Calculated properties

RhCu in P3m1
functional: DFT-r2SCAN
electronic DOS in a window of about ±0.2 eV centered on the Fermi energy: 1.022 states/eV per atom
mean Fermi speed: 3.521 10⁵ m/s
directionally averaged bare plasma frequency: 5.992 eV
ħω_p,ab: 6.374 eV
Drude plasma frequency for light polarized along c: 5.145 eV
direction-averaged ρλ: 7.349 10⁻¹⁶ Ω m²

Pd2AuInSn in P3m1
functional: DFT-PBEsol
electronic DOS in a window of about ±0.2 eV centered on the Fermi energy: 0.389 states/eV per atom
Voigt–Reuss–Hill shear modulus: 33.93 GPa
VRH Young's modulus: 93.51 GPa
elastic modulus C11: 179.2 GPa
elastic modulus C12: 115.3 GPa
elastic modulus C13: 88.74 GPa

B2 ScRu in Pm-3m, +0.5% biaxial strain in the (001) plane
functional: DFT-PBEsol
electronic DOS in a window of about ±0.2 eV centered on the Fermi energy: 0.905 states/eV per atom
mean Fermi speed: 5.277 10⁵ m/s
directionally averaged bare plasma frequency: 7.451 eV
ħω_p,ab: 7.426 eV
Drude plasma frequency for light polarized along c: 7.500 eV
direction-averaged ρλ: 6.376 10⁻¹⁶ Ω m²

4H-Ag in P63/mmc, -4.5% biaxial strain in the (0001) plane
functional: DFT-r2SCAN
electronic DOS in a window of about ±0.2 eV centered on the Fermi energy: 0.252 states/eV per atom
mean Fermi speed: 14.85 10⁵ m/s
directionally averaged bare plasma frequency: 9.480 eV
ħω_p,ab: 9.580 eV
Drude plasma frequency for light polarized along c: 9.277 eV
direction-averaged ρλ: 8.266 10⁻¹⁶ Ω m²
experimental value: unstrained Ag (Fm-3m): plasma energy = 9.2 eV (Drude plasma energy); unstrained Ag (phase not stated): plasma energy = 9.01 eV (Drude fit to measurements, epsilon infinity taken as 1)

YAuSn in P63mc
functional: PBEsol+SOC
electronic DOS in a window of about ±0.2 eV centered on the Fermi energy: 0.147 states/eV per atom

B2 MgY in Pm-3m
functional: DFT-PBE
electronic DOS in a window of about ±0.2 eV centered on the Fermi energy: 1.227 states/eV per atom
mean Fermi speed: 3.335 10⁵ m/s

rock-salt tantalum carbide
functional: DFT-PBE
electronic DOS in a window of about ±0.2 eV centered on the Fermi energy: 0.311 states/eV per atom
mean Fermi speed: 9.659 10⁵ m/s

Ti3CN2 in I4/mmm
functional: WC
electronic DOS in a window of about ±0.2 eV centered on the Fermi energy: 0.346 states/eV per atom

TiGa2 in I4/mmm, lattice parameters set to TiAl2 values
functional: r²SCAN+SOC
electronic DOS in a window of about ±0.2 eV centered on the Fermi energy: 0.431 states/eV per atom
mean Fermi speed: 5.014 10⁵ m/s

VFe2In in Fm-3m
functional: DFT-PBEsol
remark: doubtful: the average over energy may be far from the value at the Fermi level itself, and can even change the other way
electronic DOS in a window of about ±0.2 eV centered on the Fermi energy: 0.464 states/eV per atom

B2 CoAl in Pm-3m, at 12 GPa
functional: DFT-PBE
electronic DOS in a window of about ±0.2 eV centered on the Fermi energy: 0.377 states/eV per atom
mean Fermi speed: 3.054 10⁵ m/s
Voigt–Reuss–Hill shear modulus: 132.1 GPa
VRH Young's modulus: 332.7 GPa
elastic modulus C11: 352.1 GPa
elastic modulus C12: 169.1 GPa
experimental value: CoAl (B2, Pm-3m) at ambient pressure: Young's modulus = 294 GPa

platinum in Fm-3m, uniaxially strained by +4.5% along [110], zero transverse strain
functional: DFT-PBEsol
electronic DOS in a window of about ±0.2 eV centered on the Fermi energy: 1.806 states/eV per atom
mean Fermi speed: 4.190 10⁵ m/s
directionally averaged bare plasma frequency: 8.556 eV
direction-averaged ρλ: 3.705 10⁻¹⁶ Ω m²
strain energy: 29.60 meV per atom
applied uniaxial stress (σ > 0 for tension): 12.69 GPa
experimental value: unstrained Pt (fcc, Fm-3m): plasma energy = 5.15 eV (optical)

NbMo2 in I4/mmm
functional: DFT-PBE
electronic DOS in a window of about ±0.2 eV centered on the Fermi energy: 0.504 states/eV per atom
mean Fermi speed: 7.375 10⁵ m/s

PtSnO2 in R-3m
functional: WC
electronic DOS in a window of about ±0.2 eV centered on the Fermi energy: 0.453 states/eV per atom
mean Fermi speed: 4.170 10⁵ m/s

Ti2TaC2N in P-3m1, lattice parameters set to Hf2TaC2N values
functional: DFT-PBEsol
electronic DOS in a window of about ±0.2 eV centered on the Fermi energy: 0.400 states/eV per atom

β-tin
functional: PBEsol+SOC
electronic DOS in a window of about ±0.2 eV centered on the Fermi energy: 0.480 states/eV per atom
mean Fermi speed: 12.35 10⁵ m/s

β-brass (CuZn) in Pm-3m
functional: DFT (LDA)
electronic DOS in a window of about ±0.2 eV centered on the Fermi energy: 0.244 states/eV per atom
mean Fermi speed: 13.60 10⁵ m/s

palladium ditelluride in P-3m1
functional: DFT-r2SCAN
electronic DOS in a window of about ±0.2 eV centered on the Fermi energy: 0.454 states/eV per atom
mean Fermi speed: 6.499 10⁵ m/s
directionally averaged bare plasma frequency: 5.288 eV
ħω_p,ab: 5.424 eV
Drude plasma frequency for light polarized along c: 5.003 eV
direction-averaged ρλ: 14.22 10⁻¹⁶ Ω m²
experimental value: plasma energy = 4.5 eV (in the basal plane, 10 K, infrared reflectivity), plasma energy = 4.5 eV (roughly, in the basal plane, at a low temperature, from the optical conductivity's spectral weight, on a single crystal)

IrPtAg2 in P4/mmm
functional: RPBE
electronic DOS in a window of about ±0.2 eV centered on the Fermi energy: 1.044 states/eV per atom
mean Fermi speed: 3.878 10⁵ m/s
spin polarization around the Fermi energy: -22.03 %
highest spin moment of any atom: 0.685 μ_B

A15 V3Au in Pm-3n
functional: DFT (LDA)
electronic DOS in a window of about ±0.2 eV centered on the Fermi energy: 1.765 states/eV per atom

RuCoSi2 in P4/mmm
functional: SCAN
electronic DOS in a window of about ±0.2 eV centered on the Fermi energy: 0.404 states/eV per atom
mean Fermi speed: 4.197 10⁵ m/s

Ta2NbN3 in P-62m
functional: DFT-PBE
electronic DOS in a window of about ±0.2 eV centered on the Fermi energy: 0.129 states/eV per atom

rock-salt titanium nitride in Fm-3m, +2% [111] uniaxial strain
functional: DFT-PBE
electronic DOS in a window of about ±0.2 eV centered on the Fermi energy: 0.414 states/eV per atom
mean Fermi speed: 7.106 10⁵ m/s
directionally averaged bare plasma frequency: 7.787 eV
ħω_p,ab: 7.877 eV
Drude plasma frequency for light polarized along c: 7.604 eV
direction-averaged ρλ: 5.995 10⁻¹⁶ Ω m²
experimental value: unstrained TiN (Fm-3m): plasma energy = 7 eV

A15 Ta3Sb
functional: DFT-PBEsol
electronic DOS in a window of about ±0.2 eV centered on the Fermi energy: 0.345 states/eV per atom
Voigt–Reuss–Hill shear modulus: 91.79 GPa
VRH Young's modulus: 239.4 GPa
elastic modulus C11: 384.4 GPa
elastic modulus C12: 113.5 GPa
elastic modulus C44: 70.41 GPa